compound, space group, case, method, remark, calculated band gap [eV], lab value
In2Pd, "I4/mcm, No. 140", -, WC, -, 0.0, -
TlAgO2, "R-3m, No. 166", "under biaxial strain of +3.6% in the (11-20) plane, other dimensions fixed", DFT (r2SCAN), -, 0.0, -
TiZrWSe6, "Cm, No. 8", -, hybrid DFT (HSE06), -, 0.0, -
Cu2NiEu, "R3m, No. 160", -, hybrid DFT (HSE06), -, 0.0, -
Sr5Se2S2Te, "Immm, No. 71", -, DFT (LDA), -, 2.1, -
Pb2Au2LaCa, "P-3m1, No. 164", -, hybrid DFT (HSE06), -, 0.0, -
Ni2Nb3TaSi4, "Cm, No. 8", -, DFT (LDA), -, 0.0, -
TaMoTiSe6, "P3m1, No. 156", -, PBEsol+DMFT, -, 0.0, -
NiAs-type SnPt, -, +0.75% (11-20) biaxial strain, DFT-PBEsol, -, 0.0, "unstrained SnPt (B8_1, P63/mmc): band gap = 0 eV (a metal, no gap)"
rhombohedral Sb2Te3, R-3m, -, optPBE-vdW, doubtful: the gap is so narrow that the bands may be crossed or inverted, 0.1, band gap = 0.28 eV
AlPt3Mg4, "P4/mmm, No. 123", in the unit cell of Mg4Pt3In, hybrid DFT (HSE06), -, 0.0, -
HgO, P3221, -, GW (G0W0 from HSE06), -, 2.6, HgO (Pnma): band gap = 2.15 eV (300 K)
Ag9Cr2Ti, "P4/mmm, No. 123", -, AM05, -, 0.0, -
TiHf3N2, "Amm2, No. 38", "under biaxial strain of +1% in the (001) plane, other dimensions fixed", DFT-PBEsol, -, 0.0, -
Al2Li3La, "P6/mmm, No. 191", -, hybrid DFT (HSE06), -, 0.0, -
GaFe6Si, "R-3m, No. 166", -, DFT-PBEsol, -, 0.0, -